First-principles data

Crystal; Space group; Case; Theory; Result; experiment
rock-salt BaS; Fm-3m; -; PBEsol; "lattice parameter a 6.343 Å; mass per unit volume 4.410 g cm⁻³; avg. NN distance rNN 3.171 Å; min. S–1NN distance 3.171 Å; maximum distance from S to its first-shell neighbors 3.171 Å"; a = 6.388 Å (NaCl type, 294 K), density 4.33 g/cm³ (x-ray)
3R-NbS2; R3m; -; PBE+D3(BJ); "lattice parameter a 3.299 Å; lattice constant c 17.64 Å; mass per unit volume 4.703 g cm⁻³; avg. NN distance rNN 2.465 Å; min. Nb–1NN distance 2.462 Å; maximum distance from Nb to its first-shell neighbors 2.469 Å"; a = 3.33, c = 17.91 Å (rhombohedral), density 4.4 g/cm³ (rhombohedral, 298 K)
ordered Na₀.₅Li₀.₅C; C2/c, monoclinic; (001) biaxial strain, ε = +0.75%; PBE; "lattice parameter a 6.489 Å; lattice constant b 6.242 Å; lattice constant c 6.077 Å; mass per unit volume 1.475 g cm⁻³; avg. NN distance rNN 1.825 Å; min. Li–1NN distance 2.210 Å"; -
hexagonal K₃Sb; -; -; PBEsol; "lattice parameter a 6.021 Å; lattice constant c 10.69 Å; mass per unit volume 2.367 g cm⁻³; avg. NN distance rNN 3.510 Å; min. Sb–1NN distance 3.476 Å; maximum distance from Sb to its first-shell neighbors 3.914 Å"; a = 6.037 Å, density 2.36 g/cm³ (hexagonal, X-ray density)
Rb₂PdC₂; P3̄m1, trigonal; -; PBEsol; "lattice parameter a 5.325 Å; lattice constant c 5.242 Å; mass per unit volume 3.888 g cm⁻³; avg. NN distance rNN 2.153 Å"; a = 5.323, c = 5.299 Å (4 K, neutron powder diffraction)
PtPdGeSi; Pmc2₁, orthorhombic; -; PBEsol; "lattice parameter a 3.589 Å; lattice constant b 6.097 Å; lattice constant c 5.631 Å; mass per unit volume 10.84 g cm⁻³; avg. NN distance rNN 2.458 Å"; -
AlCu; R3̄m, rhombohedral; +1% uniaxial deformation along [0001]; PBE; "lattice parameter a 2.774 Å; lattice constant c 12.50 Å; mass per unit volume 5.413 g cm⁻³; avg. NN distance rNN 2.628 Å; min. Al–1NN distance 2.628 Å; maximum distance from Al to its first-shell neighbors 2.774 Å"; unstrained AlCu (body-centered orthorhombic): density 5.13 g/cm³
YSc₂AlN₄; P1, triclinic; -; PBEsol; "lattice parameter a 5.520 Å; lattice constant b 6.373 Å; lattice constant c 6.407 Å; mass per unit volume 4.717 g cm⁻³; avg. NN distance rNN 2.121 Å"; -
Rb₄NiFe₂O₆; C2/m, monoclinic; -; PBE+U; "lattice parameter a 9.684 Å; lattice constant b 6.426 Å; lattice constant c 8.081 Å; ∠(a, c) of the conventional cell 91.00 degrees"; -
Pb3HfTi2O9; Cmmm; at 2 GPa; r2SCAN; "lattice parameter a 5.635 Å; lattice constant b 16.89 Å; lattice constant c 4.006 Å; mass per unit volume 9.054 g cm⁻³; avg. NN distance rNN 2.094 Å; min. O–1NN distance 1.911 Å"; -
Mn2Fe2Co; Cm; -; PBEsol; "lattice parameter a 8.067 Å; lattice constant b 2.415 Å; lattice constant c 5.955 Å; mass per unit volume 9.192 g cm⁻³; avg. NN distance rNN 2.413 Å; ∠(a, c) of the conventional cell 119.1 degrees"; -
AlBN₂; Cm, monoclinic; at 4 gigapascals; rev-vdW-DF2; "lattice parameter a 13.06 Å; lattice constant b 2.693 Å; lattice constant c 7.674 Å; mass per unit volume 2.824 g cm⁻³; avg. NN distance rNN 1.567 Å; min. B–1NN distance 1.440 Å"; -
Mn2TaSi2; Pbcm; -; PBE; "lattice parameter a 7.338 Å; lattice constant b 7.093 Å; lattice constant c 4.941 Å"; -
TaNb2CN2; Imm2; +1.5% biaxial strain in the (001) plane; r2SCAN; "lattice parameter a 3.165 Å; lattice constant b 4.454 Å; lattice constant c 9.499 Å; mass per unit volume 10.09 g cm⁻³; avg. NN distance rNN 2.186 Å; min. C–1NN distance 2.132 Å"; -
Sr2HfSnS6; C2/m; at 1.5 GPa; PBE; "lattice parameter a 12.05 Å; lattice constant b 6.937 Å; lattice constant c 7.033 Å; mass per unit volume 4.633 g cm⁻³; avg. NN distance rNN 2.611 Å; average distance from the S site to its 2 nearest neighbors 2.541 Å"; -
Ru2Rh3CoAl6; Pmmm; -2% uniaxial strain along [001]; PBE; "lattice parameter a 3.018 Å; lattice constant b 4.219 Å; lattice constant c 12.35 Å; mass per unit volume 7.727 g cm⁻³; avg. NN distance rNN 2.535 Å; min. Rh–1NN distance 2.494 Å"; -
zinc-blende AlP; F4̄3m, cubic; -; PBEsol; "lattice parameter a 5.471 Å; mass per unit volume 2.351 g cm⁻³; avg. NN distance rNN 2.369 Å; min. P–1NN distance 2.369 Å; maximum distance from P to its first-shell neighbors 2.369 Å"; a = 5.463 Å (zincblende, 300 K), density 2.4 g/cm³ (cubic, 300 K)
Mg₃Ni₃VO₈; C2/m, monoclinic; -; PBE+U; "lattice parameter a 10.28 Å; lattice constant b 6.012 Å; lattice constant c 5.934 Å; ∠(a, c) of the conventional cell 124.4 degrees"; -
NbN; Fm-3m; -; PBE; "lattice parameter a 4.419 Å; mass per unit volume 8.229 g cm⁻³; avg. NN distance rNN 2.210 Å; shortest distance between niobium and a neighbouring atom 2.210 Å"; a = 4.388 Å (fcc), density 8.4 g/cm³ (fcc, 298 K)
zinc-blende BP; F-43m; -0.5% uniaxial strain along [111]; PBEsol; "lattice parameter a 4.514 Å; mass per unit volume 3.017 g cm⁻³; avg. NN distance rNN 1.950 Å; min. P–1NN distance 1.950 Å; maximum distance from P to its first-shell neighbors 1.956 Å; mean lateral strain ε_lat 0.049 %"; "unstrained BP (sphalerite, F-43m): a = 4.538 Å (298 K, low-temperature form); unstrained BP (zincblende, F-43m): density 2.91 g/cm³"
FeNi₃B₄; Pm, monoclinic; -; PBEsol; "lattice parameter a 3.905 Å; lattice constant b 2.964 Å; lattice constant c 5.662 Å; mass per unit volume 7.337 g cm⁻³; avg. NN distance rNN 1.935 Å; ∠(a, c) of the conventional cell 108.1 degrees"; -
Tb₂NiO₄; Cmce, orthorhombic; -; PBE+U; "lattice parameter a 5.319 Å; lattice constant b 11.66 Å; lattice constant c 5.641 Å"; -
Cu₂In₃Sn; Amm2, orthorhombic; -; r2SCAN; "lattice parameter a 4.406 Å; lattice constant b 3.272 Å; lattice constant c 17.37 Å; mass per unit volume 7.830 g cm⁻³; avg. NN distance rNN 2.825 Å; min. Sn–1NN distance 2.930 Å"; -
antifluorite K₂O; -; +1.6% uniaxial deformation along [111]; PBEsol; "lattice parameter a 6.357 Å; mass per unit volume 2.436 g cm⁻³; avg. NN distance rNN 2.740 Å; min. O–1NN distance 2.740 Å; maximum distance from O to its first-shell neighbors 2.789 Å; mean lateral strain ε_lat -0.582 %"; "unstrained K2O (antifluorite, Fm-3m): a = 6.449 Å; unstrained K2O (cubic, Fm-3m): density 2.32 g/cm³ (293 K, listed as specific gravity)"